C3 Cl4 Se2 in P2$_{1}$/m / DD-RSH-CAM / calculated widest gap near the Fermi level: 3.448 eV / calculated gap between filled and empty levels: 3.448 eV
Li1 O1 in P$\bar{6}$m2, neutral point defect Va$_\text{O}$, 48-atom cell / optB86b-vdW / calculated widest gap near the Fermi level: 2.030 eV / calculated gap between filled and empty levels: 2.030 eV; vs lab value: undoped Li1 O1 (P63/mmc): optical gap 3.0 eV (powder, 295 K, UV/Vis diffuse reflectance)
Ba1 H1 Li1 O1 in P4/nmm, point defect Mg$_\text{Li}$, 1 in 8 / r2SCAN+rVV10 / calculated widest gap near the Fermi level: 2.881 eV / calculated gap between filled and empty levels: 0.000 eV
Cd3ZnS3Te in P1 / MS-PBEl / calculated widest gap near the Fermi level: 0.880 eV / calculated gap between filled and empty levels: 0.880 eV
Ag1 Ba1 S2 Se1 Y1 in Cmcm, neutral point defect Ba$_\text{i}$, 36-atom cell / r2SCAN meta-GGA / calculated widest gap near the Fermi level: 1.700 eV / calculated gap between filled and empty levels: 0.000 eV
ZrSn2S4Se2 in C2/m, As substituting for Se, 1 in 12 / HSE06+D3(BJ) / calculated widest gap near the Fermi level: 0.541 eV / calculated gap between filled and empty levels: 0.000 eV
Cd2 Pb6 Se1 Te7 in Pm, neutral point defect O$_\text{i}$, 32-atom cell / HSE06 hybrid DFT / calculated widest gap near the Fermi level: 0.932 eV / calculated gap between filled and empty levels: 0.932 eV
Ca1 Cl6 Li2 Mg1 in R3, point defect Sc$_\text{Ca}$, 1 in 4 / r2SCAN+rVV10 (remark: doubtful: the run may have ended in a false, metastable or unconverged electronic or spin state) / calculated widest gap near the Fermi level: 5.114 eV / calculated gap between filled and empty levels: 0.000 eV
B1 Ba1 F3 O1 in P2$_{1}$/c / DD-RSH-CAM / calculated widest gap near the Fermi level: 12.06 eV / calculated gap between filled and empty levels: 12.06 eV
Ni1 O10 Se2 V2 in P$\bar{1}$, neutral point defect Va$_\text{Se}$, 30-atom cell / HSE06 hybrid DFT / calculated widest gap near the Fermi level: 1.327 eV / calculated gap between filled and empty levels: 1.327 eV / net spin moment of the cell: 2 μB / largest spin moment on one atom: 1.482 μB
ordered Mg$_{0.2}$Zn$_{0.8}$O in Immm, point defect Ni$_\text{Zn}$ (site 2 of 2), 1 in 20 / WC / calculated widest gap near the Fermi level: 0.946 eV / calculated gap between filled and empty levels: 0.946 eV; vs lab value: Mg0.2Zn0.8O (alloy, wurtzite, P63mc): optical gap 3.75 eV (film, 300 K, nominal composition, Mg fraction 0.1725 by EDX, Tauc plot of absorption)
Ba1 Mg1 O8 Si2 Sr2 in P$\bar{3}$m1, point defect S$_\text{O}$ (6-fold site), 1 in 24 / r2SCAN meta-GGA / calculated widest gap near the Fermi level: 5.370 eV / calculated gap between filled and empty levels: 5.370 eV
ordered In$_{1.5}$Ga$_{0.5}$O$_{3}$ in R$\bar{3}$ / DFT-LDA / calculated widest gap near the Fermi level: 1.362 eV / calculated gap between filled and empty levels: 1.362 eV
fergusonite YNbO$_{4}$ in C2/c, vanadium on the Nb site, 1 in 4 / DSH / calculated widest gap near the Fermi level: 6.021 eV / calculated gap between filled and empty levels: 6.021 eV; vs lab value: undoped YNbO4 (C2/c): band gap 4.1 eV (powder, absorption edge and luminescence excitation)
Zr3GeO8 in I-42m, Ir substituting for Ge, 1 in 4 / HSE06 hybrid DFT / calculated widest gap near the Fermi level: 2.487 eV / calculated gap between filled and empty levels: 2.487 eV / net spin moment of the cell: 1 μB / largest spin moment on one atom: 0.551 μB
Al2 Ga1 In1 N4 in P3m1, point defect C$_\text{N}$ (site 7 of 8), 1 in 24 / DFT-LDA (remark: doubtful: the moment doesn't fit the electron count, so bands are partly filled on this k-mesh) / calculated widest gap near the Fermi level: 0.411 eV / calculated gap between filled and empty levels: 0.000 eV